{"compound": "TiNi4Pt", "space_group": "F-43m", "method": "EAM (force field)", "volume [Å³ per atom]": 12.3}
{"compound": "W2NiAl3", "space_group": "R-3m", "method": "MS-B86bl", "volume [Å³ per atom]": 13.7}
{"compound": "Nb2Ir3", "space_group": "Immm", "method": "HSE06", "volume [Å³ per atom]": 15.4}
{"compound": "Hg2Br3I", "space_group": "Cm", "system": "P = 0.5 GPa", "method": "LDA", "volume [Å³ per atom]": 29.2}
{"compound": "LaRh2Ge2", "space_group": "I4/mmm", "method": "MACE-MPA-0 (machine-learned potential)", "volume [Å³ per atom]": 19.0}
{"compound": "NaCuSe", "space_group": "Cmcm", "system": "P = 2 GPa", "method": "PET-MAD-S 1.6 (machine-learned potential)", "volume [Å³ per atom]": 20.3, "observed": "NaCuSe (P4/nmm) at ambient pressure: volume = 19.11 Å³/atom (diffraction)"}
{"compound": "rutile SnO2", "space_group": "P42/mnm", "method": "HSE06", "volume [Å³ per atom]": 12.0, "observed": "volume = 11.91 Å³/atom (diffraction)"}
{"compound": "PbSiAs2", "space_group": "I-42d", "method": "r²SCAN", "volume [Å³ per atom]": 25.2}